rhombohedral Au2SrZn (space group R-3m, no. 166), on the lattice of SrRh2Zn | DFT-r2SCAN | electrical resistivity at 300 K 11.6 μΩ cm
fluorite-type Al2Au | DFT-r2SCAN | N(E) within ~0.4 eV of EF 0.326 states/eV per atom
tetragonal BiIn2Ni4SbTi4 (space group I-4, no. 82), -1.5% biaxial strain in the (001) plane | HSEsol | computed Eg 0.57 eV
monoclinic In2Sn2Te5 (space group Cm, no. 8) | PET-OMat-S (machine-learned potential) (remark: without LO-TO splitting) | highest optical phonon frequency at Γ 134 cm^-1
Al3Zr (space group P4/mmm) | DFT (LDA) | formation energy per atom -0.18 eV per atom [observed: Al3Zr (I4/mmm): formation enthalpy = -196 kJ/mol (Knudsen effusion)]
rhombohedral OPt3S5 (space group R3, no. 146) | DFT (LDA) (remark: doubtful: it includes the strain energy of another functional's geometry) | mixing energy relative to PtO2 and PtS2 in the P-3m1 structure 31.32 meV atom⁻¹
tetragonal Se3Sr4Te (space group P4/mmm, no. 123) | r2SCAN+D3(BJ) (remark: doubtful) | CBM effective mass 0.36 m0
WMo5 (space group C2/m) | PET-OMat-S (machine-learned potential) | formation energy per atom 0.00 eV per atom
trigonal Nb2SSe5Sn (space group P3m1, no. 156) | r2SCAN+D3(BJ) | formation energy per atom -0.78 eV per atom
rhombohedral HfNb3Se6 (space group R-3, no. 148) | MACE-MPA-0 (machine-learned potential) | softest optical mode frequency at q = 0 (negative if unstable) 45.57 cm^-1
tetragonal As4B2InSc (space group I-42m, no. 121) | DFT-HSE06 | computed minimum vertical band gap 0.651 eV
tetragonal F4O2Rb2Se (space group I4/mmm, no. 139) | DFT-HSE06 | computed Eg 5.38 eV
half-Heusler PtSbY | TPSS | computed Eg 0.27 eV [observed: band gap = 0.16 eV (high-temperature resistivity)]
MgInP (space group P3m1) | DFT-HSE06 | N(E) within ~0.2 eV of EF 0.105 states/eV per atom
tetragonal Al5PSb4 (space group I-4, no. 82) | DFT-HSE06 | computed minimum vertical band gap 2.159 eV
ZrCo3B (space group Pm-3m) | DFT-PBEsol | atomic volume 11.2 Å^3/atom
Rb2MoCl4Br2 (space group I4/mmm) | DFT-PBEsol | atomic volume 28.5 Å^3/atom
tetragonal CHf2 (space group P42/mnm, no. 136) | DFT-r2SCAN | electrical resistivity at 300 K 26.2 μΩ cm
tetragonal CoFeNi5Pt (space group P4/mmm, no. 123) | r2SCAN+rVV10 | atomic volume 11.3 Å^3/atom
orthorhombic Al2Ca2Ga4MgZn (space group C222, no. 21) | PET-MAD-S 1.6 (machine-learned potential) | shear sound speed (polycrystalline) 2.973 km s⁻¹ | ΘD (elastic) 361.3 K
rhombohedral AcCsSeTe (space group R3m, no. 160), -1.6% uniaxial strain along [0001] | DFT-PBEsol | E_strained − E_unstrained 1.116 meV atom⁻¹ | uniaxial stress (tension positive) -0.543 GPa
CaMgGe (space group F-43m) | DFT-r2SCAN | atomic volume 25.7 Å^3/atom
hexagonal diamond Si, -2% biaxial strain in the (11-20) plane | SCC-DFTB (tight binding) | E_strained − E_unstrained 11.02 meV atom⁻¹ | average of the two in-plane principal stresses (tension taken as positive) -4.408 GPa
trigonal Bi4S3Sb2 (space group P-3m1, no. 164) | DFT (LDA) | formation energy per atom -0.18 eV per atom